| Compound | Space group | System | Theory | Remark | Net moment [μB per atom] | observed |
|---|---|---|---|---|---|---|
| monoclinic FeNa$_{2}$F$_{5}$ | C2/c | - | r2SCAN meta-GGA | - | 0.0 | - |
| monoclinic IrNiCl$_{6}$ | C2 | uniaxial strain ε = -3% along [100] | PBE+D3(BJ) | - | 0.1 | - |
| CoPtCuNi | P4mm | - | SCAN | - | 0.7 | - |
| AlFeBi2O6 | R3 | (0001) plane strained biaxially by +3%, remaining dimensions unchanged | PBEsol0 | not the ground state | 0.5 | - |
| Heusler SnFeRu$_{2}$ | - | - | DFT (PBE) | doubtful | 1.0 | saturation moment per atom = 0.825 μB (Heusler, 77 K, in a field of 7 kOe) |
| MnCuZn2 | P4/mmm | - | DFT (PBE) | - | 0.7 | - |
| PtFe | R-3m | -3% biaxial strain in the (0001) plane | r2SCAN meta-GGA | not the ground state | 0.0 | unstrained PtFe (P4/mmm): saturation moment per atom = 1.7 μB (magnetization) |
| orthorhombic CoSr$_{2}$F$_{6}$ | Cmce | - | r2SCAN meta-GGA | - | 0.3 | - |
| cubic ZnMn$_{3}$K$_{4}$F$_{12}$ | Im$\bar{3}$m | - | r2SCAN meta-GGA | - | 0.2 | - |
| tetragonal PtFeB$_{2}$ | I$\bar{4}$m2 | - | SCAN | - | 0.3 | - |
| rhombohedral FeCo | R$\bar{3}$m | uniaxial strain ε = +1.5% along [0001] | r2SCAN meta-GGA | - | 2.2 | unstrained FeCo (Pm-3m): saturation moment per atom = 2.5 μB (0 K) |
| cubic Fe$_{4}$ZrSr | F$\bar{4}$3m | ferromagnetic | TPSS | - | 1.2 | - |
| monoclinic VMoNb$_{2}$O$_{8}$ | Pm | uniaxial strain ε = +1% along [100] | BLYP | - | 0.1 | - |
| orthorhombic Ni$_{2}$RuCoZr$_{2}$Si$_{4}$ | C222 | - | optB88-vdW | - | 0.1 | - |
| Fe3Cu4In | Pmmm | - | DFT-LDA | - | 0.9 | - |
| tetragonal Mn$_{2}$Na$_{2}$PAs | P4mm | - | MS2 | - | 0.0 | - |